When SrAg₂S₂ (P-3m1, trigonal) is calculated with r²SCAN, the formation enthalpy is -1.06 eV per atom.
We ran r²SCAN+rVV10 on antimony trioxide (P2₁/m, monoclinic) and found that its formation enthalpy is -1.43 eV per atom. As measured, Sb2O3 (phase not stated) has a formation enthalpy of -164.9 kcal/mol (298 K).
When strontium magnesium molybdate (Fm-3m, cubic) is calculated with r²SCAN, the formation enthalpy is -2.89 eV per atom.
When GaGe₃Si₆ (I-4m2, tetragonal) is calculated with r²SCAN, the formation enthalpy is 0.04 eV per atom.
We ran r²SCAN on LiPbF₃ (R-3c, rhombohedral) and found that its formation enthalpy is -2.79 eV per atom.
We ran r²SCAN on ZrIn₂ (I4₁/amd, tetragonal) and found that its formation enthalpy is -0.40 eV per atom. Experiment gives it a formation enthalpy of -114.6 kJ/mol, or -0.3959 eV/atom (298 K, drop solution calorimetry in liquid aluminium).
We ran r²SCAN on L21 Co₂MnSb and found that its formation enthalpy is -0.17 eV per atom.
When copper disulfide (R-3m, rhombohedral) is calculated with r²SCAN, the formation enthalpy is -0.15 eV per atom.
When CaZnP2 (P4/mmm) is calculated with r²SCAN, the formation enthalpy is -0.15 eV per atom.
When CaMn₂Bi₂ (P-3m1, trigonal) is calculated with r²SCAN+rVV10, the formation enthalpy is -0.41 eV per atom.
We ran r²SCAN on ordered Na₀.₅Li₀.₅VO₃ (R3, rhombohedral) and found that its formation enthalpy is -2.45 eV per atom.
When CdBrCl (Pnma, orthorhombic) is calculated with r²SCAN, the formation enthalpy is -1.20 eV per atom.
We ran GGA-PBEsol on TiP2 (C2/m) and found that its formation enthalpy is -0.76 eV per atom.
When Pb2TmSbO6 (R-3) is calculated with r²SCAN, the formation enthalpy is -2.10 eV per atom.
We ran GGA-PBE on Ti2FeP2 (I-42d) and found that its formation enthalpy is -0.94 eV per atom.
We ran r²SCAN+rVV10 on CaCu5-type YNi₅ and found that its formation enthalpy is -0.28 eV per atom. When YNi5 (P6/mmm) is measured, the formation enthalpy is -204.6 kJ/mol (298 K, experimental value quoted from Pasturel et al.).
We ran r²SCAN+rVV10 on Li4Ga3Si3O12Cl (P-43n) and found that its formation enthalpy is -2.57 eV per atom.
When LaBiO₂Br₂ (P2₁/m, monoclinic) is calculated with r²SCAN+D4, the formation enthalpy is -2.31 eV per atom.
We ran r²SCAN on ZrRhSb (Pnma) and found that its formation enthalpy is -0.90 eV per atom.
When LiYSe2 (R-3m) (no spin) is calculated with r²SCAN+rVV10, the formation enthalpy is -1.96 eV per atom.
We ran r²SCAN on LuThAsS (R3m, rhombohedral) and found that its formation enthalpy is -1.83 eV per atom.
When CsReO4 (I41/a) is calculated with r²SCAN, the formation enthalpy is -2.05 eV per atom. In experiments on CsReO4 (Pnma), the formation enthalpy is -1076 kJ/mol, or -1.859 eV/atom (298 K).
When ScPd3Au (Cmmm) is calculated with GGA-PBEsol, the formation enthalpy is -0.74 eV per atom.
When NdTaO4 (P2/c) is calculated with r²SCAN, the formation enthalpy is -3.50 eV per atom.